Simulation summary

[r2SCAN+D3(BJ)] post-perovskite magnesium metagermanate in Cmcm (remark: without LO-TO splitting): maximum zone-center phonon frequency (no LO-TO splitting) = 764 cm-1 [experimental value: MgGeO3 (R-3): highest zone-centre phonon 719 cm⁻¹ (powder, 293 K, Raman spectroscopy)]